Simulation summary

orthorhombic B₄Mn (space group Pnnm, no. 58) by DFT-r2SCAN -> atomic volume 7 Å³/atom [expt.: B4Mn (C2/m): volume 7.33 Å³/atom (diffraction)]
trigonal Al₄As₅In₂Sb (space group P3m1, no. 156), +0.5% biaxial strain in the (0001) plane by DFT-HSE06 -> electron effective mass m* 0.11 m_e
monoclinic O₈P₂RbTa (space group C2/m, no. 12), +1.5% uniaxial strain along [001], other dimensions held by DFT-r2SCAN (remark: doubtful) -> electron effective mass m* 1.33 m_e
Fe3GeO4 (space group I-42m) by DFT-HSE06 (remark: not the ground state) -> density of electronic states g(E) within roughly 0.2 eV on either side of the Fermi level 0.158 states/eV per atom, spin polarization around the Fermi energy -100 %, maximum atom-resolved spin moment 3.772 μ_B
rhombohedral Be₄CdSSe₄ (space group R3m, no. 160) by DFT-PBEsol -> atomic volume 18 Å³/atom
cubic In₃S₄ (space group Fd-3m, no. 227) by DFT-PBEsol -> atomic volume 24 Å³/atom [expt.: volume 22.02 Å³/atom (diffraction)]
WTiSi2 (space group Pmn21), -3.6% biaxial strain in the (010) plane, other dimensions held by DFT-r2SCAN -> density of electronic states g(E) within roughly 0.2 eV on either side of the Fermi level 0.507 states/eV per atom, elastic strain energy 60.33 meV atom⁻¹, average in-plane stress (tensile positive) -19.79 GPa
Sc3TiO (space group Pm-3m) by DFT-HSE06 (remark: not the ground state) -> net spin moment 0.7 μ_B/atom
Mg3Ag2P2S (space group P4/mmm) by PET-OMAD-S (machine-learned potential) -> lowest zone-centre optic mode frequency (negative when imaginary) 40.80 cm^-1
cubic IrLiNbTl (space group F-43m, no. 216) by DFT-HSE06 -> electron effective mass m* 0.40 m_e
tetragonal AgF₄Li₃Sr₄Te₄ (space group I-42m, no. 121), -3% uniaxial strain along [110], other dimensions held by DFT-PBEsol -> electron effective mass m* 0.33 m_e
Pt3CoCu6Al2 (space group Cm) by DFT-r2SCAN -> formation energy from the elements -0.3 eV/atom
Rh3Ir5 (space group I-4m2) by DFT-r2SCAN -> density of electronic states g(E) within roughly 0.2 eV on either side of the Fermi level 0.992 states/eV per atom
monoclinic Cl₈Hg₂In₂Pd (space group C2/m, no. 12) by DFT-r2SCAN -> calculated Eg 1.3 eV
Rb2BaZn2S4 (space group P1) by DFT-r2SCAN -> calculated Eg 2.4 eV
orthorhombic CoCuPtTi (space group Pmmm, no. 47) by PBEsol+DMFT -> highest long-lived on-site d-electron moment in the paramagnetic (PM) phase 0.053 μ_B, max. d-shell μ_inst 1.591 μ_B, quasiparticle mass enhancement factor m*/mb 1.204
wolframite-type ScTaO4 (space group P2/c) by HSE06+BSE -> binding energy of the lowest Q = 0 exciton 0.860 eV, lowest bright exciton energy 5.113 eV, RI at 589 nm (incl. excitons) 2.217
HfNbGaC (space group P-6m2), on the lattice of TiNbGaC by DFT-r2SCAN -> calculated Eg 0.0 eV
monoclinic CuPdRh₆ (space group C2/m, no. 12), -0.75% biaxial strain in the (001) plane by PET-OMat-S (machine-learned potential) -> elastic strain energy 1.856 meV atom⁻¹, average in-plane stress (tensile positive) -2.854 GPa
rhombohedral CuHf₂O₆Zn (space group R3, no. 146) by MACE-MPA-0 (machine-learned potential) -> atomic volume 12 Å³/atom
NaInSe2 (space group R-3m) by GW (G0W0 from PBE) -> calculated direct gap Eg,dir 2.149 eV
tetragonal Pt₃TiZn₂ (space group P4/mmm, no. 123) by RPA@r2SCAN (remark: doubtful: it includes the strain energy of another functional's geometry) -> formation energy from the elements -0.8 eV/atom
tetragonal BRu₆ScTi (space group P4/nmm, no. 129) by LAK (remark: doubtful: it includes the strain energy of another functional's geometry) -> formation energy from the elements -0.3 eV/atom
monoclinic Cu₂IrNi₄ (space group C2/m, no. 12) by HSE12s -> density of electronic states g(E) within roughly 0.2 eV on either side of the Fermi level 0.618 states/eV per atom